Computed values

1. orthorhombic HfWTi2O8 [C222, no. 21], biaxial ε∥ = +3%, (001) plane: PET-OMat-S (machine-learned potential) volume 13.2 Å³/atom
2. hexagonal-diamond Ge [P63/mmc], started as lonsdaleite: GFN1-xTB (tight binding) volume 24.3 Å³/atom [measured: Ge (Fd-3m): volume = 22.63 Å³/atom (diffraction)]
3. rhombohedral RbYS2 [R-3m, no. 166]: SevenNet-l3i5 (machine-learned potential) volume 27.8 Å³/atom [measured: volume = 26.95 Å³/atom (302 K, diffraction)]
4. rhombohedral ScNbTe3 [R-3, no. 148]: PET-OMAD-S (machine-learned potential) volume 26.2 Å³/atom
5. TiPd3Al2 [P-3m1]: PBEsol volume 14.5 Å³/atom
6. delafossite silver indium oxide [R-3m, no. 166]: PBEsol volume 14.6 Å³/atom [measured: volume = 14.63 Å³/atom (diffraction)]
7. hexagonal VNb2N3 [P-6m2, no. 187]: PBEsol volume 9.9 Å³/atom
8. Sr [P63/mmc]: PBE volume 57.1 Å³/atom [measured: Sr (Fm-3m): volume = 56.32 Å³/atom (diffraction)]
9. 51R-SiC [R3m], +2% biaxial strain in the (0001) plane: SevenNet-0 (machine-learned potential) volume 10.8 Å³/atom [measured: unstrained SiC (51-layer polytype, R3m): volume = 10.34 Å³/atom (diffraction)]
10. alpha-quartz germania [P3_221, no. 154]: LDA volume 12.8 Å³/atom [measured: volume = 13.54 Å³/atom (298 K, diffraction)]
11. tetragonal ZrSi5N8 [I-4, no. 82]: PBE volume 10.7 Å³/atom
12. hexagonal Cs2Zn3N2Se [P6/mmm, no. 191]: PBE volume 31.5 Å³/atom
13. orthorhombic ScNbSn4 [F222, no. 22], biaxial ε∥ = +1%, (010) plane: PBE volume 22.7 Å³/atom
14. monoclinic C2Si3O10 [C2, no. 5]: r2SCAN volume 15.0 Å³/atom
15. cubic FePt (iron platinum) [Pm-3m, no. 221]: PBE (remark: not the ground state) volume 14.3 Å³/atom [measured: FePt (P4/mmm): volume = 13.80 Å³/atom (diffraction)]
16. rhombohedral TaTe2 (tantalum ditelluride) [R-3m, no. 166], uniaxial strain ε = +3% along [11-20]: r2SCAN+rVV10 volume 28.3 Å³/atom [measured: unstrained TaTe2 (C2/m): volume = 26.32 Å³/atom (diffraction)]
17. trigonal RuCo [P3m1, no. 156], biaxial ε∥ = +1%, (0001) plane: MACE-MPA-0 (machine-learned potential) volume 12.7 Å³/atom
18. hexagonal close-packed osmium: PBEsol volume 13.9 Å³/atom [measured: volume = 13.99 Å³/atom (diffraction)]
19. rhombohedral KScO2 [R-3m, no. 166]: LDA volume 13.0 Å³/atom
20. hexagonal NbSSe [P-6m2, no. 187]: GFN1-xTB (tight binding) volume 16.3 Å³/atom
21. monoclinic ScAl3N4 [Cm, no. 8]: SCAN volume 11.3 Å³/atom
22. MnZrO3 [R-3], +1.6% uniaxial strain along [1-100]: rigid-ion Morse (force field) volume 12.8 Å³/atom
23. hexagonal Co2AgAl [P-6m2, no. 187]: EAM (force field) volume 14.0 Å³/atom
24. rhombohedral bismuth [R-3m, no. 166]: r2SCAN volume 36.7 Å³/atom [measured: volume = 35.38 Å³/atom (diffraction)]